First-principles data

Compound & Symmetry & System & Method & Remark & Result & expt. \\
\hline
Ir2PdGa3 & P4/mmm & - & r2SCAN+D3(BJ)+SOC & - & density of states within about 0.2 eV of the Fermi level 0.219 states/eV per atom & - \\
Al2Pd & #225 & - & PET-OMat-S (machine-learned potential) & - & volume 17.5 Å³ per atom & - \\
HgAg2SiSSe3 & #8 & Br substituting for S, site fraction 1/4 & DFT (r2SCAN) & - & calculated widest gap near the Fermi level 0.337 eV; calculated gap between filled and empty levels 0.000 eV & - \\
Fe3SnGe & R-3m & - & PET-OMat-S (machine-learned potential) & - & formation energy -0.06 eV per atom & - \\
AuMnO3 & #11 & - & PET-OMat-S (machine-learned potential) & not the ground state; without LO-TO splitting & highest zone-center phonon 695 cm⁻¹ & - \\
Ga4P3Sb & P1 & - & DFT-PBEsol & - & calculated widest gap near the Fermi level 0.280 eV; calculated gap between filled and empty levels 0.280 eV & - \\
TiSbSe4 & #12 & 2D sheet, 1L nanosheet & r2SCAN+D3(BJ) & - & formation energy -0.65 eV per atom & - \\
RaN2 & #15 & (010) face, 4.5 Å slab & hybrid DFT (HSE06) & - & work function 1.35 eV & - \\
ZnMgO2 & #113 & neutral Zn antisite on the Mg site (site 2 of 2), simulation box of 32 atoms & DFT (r2SCAN) & - & calculated widest gap near the Fermi level 2.275 eV; calculated gap between filled and empty levels 2.275 eV & Mg0.5Zn0.5O (alloy): band gap = 4.5 eV (film, metastable solid solution) \\
Al2PtSr & #166 & (11-20) face, 4.3 Å slab & DFT (r2SCAN) & - & work function 2.80 eV & - \\
Ca2RhPdN & P4/mmm & neutral Pd vacancy, 40-atom cell & DFT (r2SCAN) & doubtful: the average over energy may be far from the value at the Fermi level itself, and can even change the other way & density of states within about 0.4 eV of the Fermi level 0.400 states/eV per atom & - \\
Au3Al2 & R-3m & (10-11) surface, 10.5 Å film & r2SCAN+D4 & - & density of states within about 0.2 eV of the Fermi level 0.354 states/eV per atom & - \\
MgBaF4 & #63 & (010) face, 21.6 Å slab & DFT (LDA) & - & calculated band gap 6.42 eV & bulk MgBaF4 (Cmc21): optical gap = 9.5 eV (absorption onset from transmission and excitation spectra) \\
wurtzite GaAs & #186 & Pd substituting for Ga, site fraction 1/18 & BEEF-vdW & doubtful & net spin moment of the cell 0.349 μB; largest spin moment on one atom 0.094 μB & - \\
RbGeFBr2 & #11 & Bi substituting for Ge, site fraction 1/6 & r2SCAN+D3(BJ)-ATM & doubtful: it includes the strain energy of another functional's geometry & substitution energy 1.18 eV & - \\
pyrite-type PbO2 & - & Mg substituting for Pb, 25% Mg doping & TASK & - & calculated widest gap near the Fermi level 0.242 eV; calculated gap between filled and empty levels 0.000 eV & undoped PbO2 (β, P42/mnm): optical gap = 1.7 eV \\
Ga2SiS & #122 & (110) face, 5.9 Å slab & r2SCAN+D3(BJ)-ATM & - & calculated band gap 0.43 eV & - \\
Sr2CN2F2 & #164 & - & GAM & - & calculated band gap 3.53 eV & - \\
RhLa4O7 & #12 & - & DFT (r2SCAN) & - & density of states within about 0.4 eV of the Fermi level 0.291 states/eV per atom & - \\
Cu3CaO4 & #65 & - & DFT (r2SCAN) & - & largest spin moment on one atom 0.573 μB & - \\
InSbTe2 & R-3m & (10-10) surface, 7.7 Å film & hybrid DFT (HSE06) & - & calculated band gap 0.59 eV & - \\
CaSr4O5 & #87 & - & DD-PBE0 & - & calculated widest gap near the Fermi level 5.887 eV; calculated gap between filled and empty levels 5.887 eV & - \\
Co2NiAl & I-4m2 & (100) surface, 7.3 Å film & DFT (LDA) & - & surface energy 2.77 J/m² & - \\
AuAsTe & #8 & (010) face, 6.0 Å slab & mBEEF & - & electron affinity 5.07 eV & - \\
hexagonal HfB2 & - & Rh substituting for Hf, site fraction 1/8 & PBEsol+DMFT & - & largest lasting moment of a d shell in the paramagnet 0.125 μB; largest instantaneous moment of a d shell 1.323 μB & - \\
Fe4Pd4Ni & I4/mmm & (001) surface, 5.4 Å film & r2SCAN+rVV10 & doubtful: it includes the strain energy of another functional's geometry & surface energy 2.30 J/m² & - \\
PtIr3 & #166 & (11-20) face, 8.2 Å slab & DFT (r2SCAN) & - & work function 5.06 eV & - \\
Y4SeS2 & #166 & (10-11) face, 13.3 Å slab & BEEF-vdW & doubtful: it includes the strain energy of another functional's geometry & surface energy 1.07 J/m² & - \\
LaSO & #64 & (110) face, 10.7 Å slab & HSE06@PBE & - & calculated band gap 2.89 eV & bulk LaSO (Cmce): band gap = 2.56 eV (powder, diffuse reflectance) \\
Cd12GdLa3 & #187 & - & DFT (r2SCAN) & - & volume 25.4 Å³ per atom & - \\
La2Cu3PtGe4 & P-4m2 & neutral Ge vacancy (site 1 of 3), 30-atom cell, from the pure elements & hybrid DFT (HSE06) & doubtful: it includes the strain energy of another functional's geometry & formation energy 1.03 eV & - \\
Ti3MoIr & Cmcm & - & PET-OMat-S (machine-learned potential) & - & shear modulus (Hill average) 71.47 GPa; Young's modulus (Hill average) 188.1 GPa; Poisson's ratio (Hill average) 0.316; longitudinal speed of sound in a polycrystal 5.377 km/s; transverse speed of sound in a polycrystal 2.788 km/s; elastic Debye temperature 371.9 K & - \\